[HSE06] CsNiPO4·6H2O (F-43m): calculated VBM–CBM gap = 6.32 eV
[r2SCAN] Li4MgReO6 (C2, monoclinic): calculated VBM–CBM gap = 0.44 eV
[HSE06] K2CeYTe4 (P2/m, monoclinic): calculated VBM–CBM gap = 2.08 eV
[r2SCAN] Ba2CuPuO6 (I4/m, tetragonal): calculated VBM–CBM gap = 0.98 eV
[HSE06] C32H28Cl2CuN4O2 (P-1, triclinic): calculated VBM–CBM gap = 2.48 eV
[HSE06] C8H8S4 (P21/c, monoclinic): calculated VBM–CBM gap = 2.64 eV
[HSE06] FrLa2AgS4 (Cmcm, orthorhombic): calculated VBM–CBM gap = 2.32 eV
[HSE06] C10H12N4O5 (P-1, triclinic): calculated VBM–CBM gap = 5.60 eV
[r2SCAN+U+rVV10] AgCrSnCl6 (P312, trigonal): calculated VBM–CBM gap = 1.12 eV
[r2SCAN] CaZn4Ge2 (P2/m): calculated VBM–CBM gap = 0.00 eV
[HSE06] W3MoS8 (P-6m2, hexagonal): calculated VBM–CBM gap = 1.31 eV; vs measured: Mo0.25W0.75S2 (alloy, P63/mmc): optical gap 1.9 eV (1 layer, reflectance contrast at room temperature)
[HSE06] C7H4FeN2O6 (Pna21, orthorhombic): calculated VBM–CBM gap = 1.82 eV
[r2SCAN+U] Li3FeF6 (Pna21, orthorhombic): calculated VBM–CBM gap = 3.94 eV
[HSE06] V4O5F7 (P1): calculated VBM–CBM gap = 2.84 eV
[r2SCAN+rVV10] Cs3LaPm2S6 (C2/m, monoclinic) (remark: 4f levels left out): calculated VBM–CBM gap = 2.52 eV
[r2SCAN] BaRhTaO6 (P312, trigonal): calculated VBM–CBM gap = 0.22 eV
[r2SCAN] Na6InCl8 (Fm-3m): calculated VBM–CBM gap = 0.32 eV
[r2SCAN+rVV10] C26H10F8 (P-1, triclinic): calculated VBM–CBM gap = 2.62 eV
[HSE06] Cu2ZnO4 (Pbcm, orthorhombic): calculated VBM–CBM gap = 1.71 eV
[HSE06] TlBaPS4 (P21/m, monoclinic): calculated VBM–CBM gap = 3.00 eV
[HSE06] HfPd6Sn (P4/mmm, tetragonal): calculated VBM–CBM gap = 0.00 eV
[HSE06] CaCoF5 (Cm, monoclinic): calculated VBM–CBM gap = 4.33 eV
[r2SCAN+rVV10] Cs2RbMgBr5 (Immm, orthorhombic): calculated VBM–CBM gap = 4.25 eV
[r2SCAN+rVV10] C4H8MoNO3S2 (P21, monoclinic): calculated VBM–CBM gap = 2.80 eV